DFT results

Compound  Symmetry  Theory  V/N [A^3/atom]  lab value
RhMn3Sc2  R-3m, rhombohedral  r²SCAN  16  -
CoMgTe2  I-42d, tetragonal  r²SCAN+rVV10  30  -
ReOF2  Cc, monoclinic  r²SCAN  13  -
CoLa2Sr2N4  I4/mmm, tetragonal  r²SCAN  19  -
MoTi2Li2OF14  I4_1/a, tetragonal  r²SCAN+rVV10  13  -
AuGa2  Fm-3m  r²SCAN  19  volume = 18.57 Å³/atom (diffraction)
Bi8Mg9  R-3m, rhombohedral  r²SCAN+rVV10  28  -
BaPb2O4  C2/m  r²SCAN  18  -